Simulation summary

RuCoNi2Si8 (space group Cm), +3% uniaxial strain along [100] by PBEsol → lattice constant a 13.14 Å, lattice parameter b 3.782 Å, c-axis lattice parameter 6.578 Å, crystallographic density D$_x$ 5.185 g/cc, ⟨d$_{NN}$⟩ 2.324 Å, shortest bond length from Co to its first coordination sphere 2.296 Å
Ti4W3IrSi8 (space group Pm), +1% uniaxial strain along [010] by PBEsol → lattice constant a 5.916 Å, lattice parameter b 4.005 Å, c-axis lattice parameter 9.560 Å, crystallographic density D$_x$ 8.503 g/cc, ⟨d$_{NN}$⟩ 2.484 Å, shortest bond length from Ir to its first coordination sphere 2.492 Å
Ni5 Pd3 (space group I4/mmm), -0.5% isotropic strain within the (001) plane by PBE → lattice constant a 5.272 Å, c-axis lattice parameter 7.301 Å, crystallographic density D$_x$ 10.03 g/cc, ⟨d$_{NN}$⟩ 2.609 Å, shortest bond length from Pd to its first coordination sphere 2.609 Å, maximum distance from Pd to its first-shell neighbors 2.636 Å
Ni3 Si6 Ta2 Zr1 (space group Immm) by PBE → lattice constant a 5.110 Å, lattice parameter b 7.576 Å, c-axis lattice parameter 17.01 Å
Al1 Co1 Mn1 Nb1 (space group F-43m) by PBEsol → lattice constant a 5.880 Å, crystallographic density D$_x$ 7.636 g/cc, ⟨d$_{NN}$⟩ 2.546 Å
Co5 Fe6 Ni1 (space group Pmmm) by PBE → lattice constant a 2.855 Å, lattice parameter b 5.691 Å, c-axis lattice parameter 8.511 Å, crystallographic density D$_x$ 8.268 g/cc, ⟨d$_{NN}$⟩ 2.460 Å, shortest bond length from Co to its first coordination sphere 2.456 Å
C1 Ge1 Si1 Sn1 (space group P3m1), -1% isotropic strain within the (0001) plane by PBEsol → lattice constant a 3.668 Å, c-axis lattice parameter 6.192 Å, crystallographic density D$_x$ 5.328 g/cc, ⟨d$_{NN}$⟩ 2.091 Å, shortest bond length from Sn to its first coordination sphere 2.237 Å, maximum distance from Sn to its first-shell neighbors 2.237 Å
Eu2 Ni2 Sn1 (space group P4/mbm) by PBE+U → lattice constant a 7.106 Å, c-axis lattice parameter 4.449 Å
Pb3Si5C4 (space group P3m1) by PBEsol → lattice constant a 3.357 Å, c-axis lattice parameter 20.83 Å, crystallographic density D$_x$ 6.617 g/cc, ⟨d$_{NN}$⟩ 2.066 Å, shortest bond length from C to its first coordination sphere 1.630 Å, maximum distance from C to its first-shell neighbors 1.847 Å
Cd1 Fe1 O7 Ta2 (space group Ima2) by PBE+U → lattice constant a 7.375 Å, lattice parameter b 10.44 Å, c-axis lattice parameter 7.439 Å
Ge1 Ni4 Si3 (space group Pm) by PBEsol → lattice constant a 5.181 Å, lattice parameter b 3.359 Å, c-axis lattice parameter 5.584 Å, crystallographic density D$_x$ 6.693 g/cc, ⟨d$_{NN}$⟩ 2.279 Å, lattice parameter β (conventional cell) 90.07 deg
Bi1 Fe2 O6 Sc1 (space group R3) by PBEsol → lattice constant a 5.282 Å, c-axis lattice parameter 13.65 Å, crystallographic density D$_x$ 6.973 g/cc, ⟨d$_{NN}$⟩ 1.988 Å, shortest bond length from Bi to its first coordination sphere 2.312 Å, maximum distance from Bi to its first-shell neighbors 2.416 Å
In1 Lu1 Ni2 Y1 (space group Amm2) by PBEsol → lattice constant a 3.583 Å, lattice parameter b 3.822 Å, c-axis lattice parameter 13.98 Å, crystallographic density D$_x$ 8.608 g/cc, ⟨d$_{NN}$⟩ 2.599 Å, shortest bond length from Lu to its first coordination sphere 2.736 Å
yttrium chromite (space group Pnma), -1.5% isotropic strain within the (001) plane by PBE (remark: not the ground state) → lattice constant a 5.498 Å, lattice parameter b 7.477 Å, c-axis lattice parameter 5.341 Å, crystallographic density D$_x$ 5.714 g/cc, ⟨d$_{NN}$⟩ 2.037 Å, shortest bond length from Y to its first coordination sphere 2.234 Å [expt.: YCrO3 (orthorhombic distorted perovskite, Pnma): a = 5.522, b = 7.547, c = 5.252 Å (300 K, Pnma setting, powder X-ray diffraction, on the paper's own axes); unstrained YCrO3 (perovskite, Pnma): density 5.746 g/cm³ (from unit-cell volume)]
Mn1 O8 Sr1 V2 (space group P2$_1$/m) by PBE+U → lattice constant a 7.435 Å, lattice parameter b 5.492 Å, c-axis lattice parameter 8.735 Å, lattice parameter β (conventional cell) 104.4 deg
Bi6 Ga1 In5 (space group P-4m2) by PBEsol → lattice constant a 4.873 Å, c-axis lattice parameter 14.46 Å, crystallographic density D$_x$ 9.174 g/cc, ⟨d$_{NN}$⟩ 3.090 Å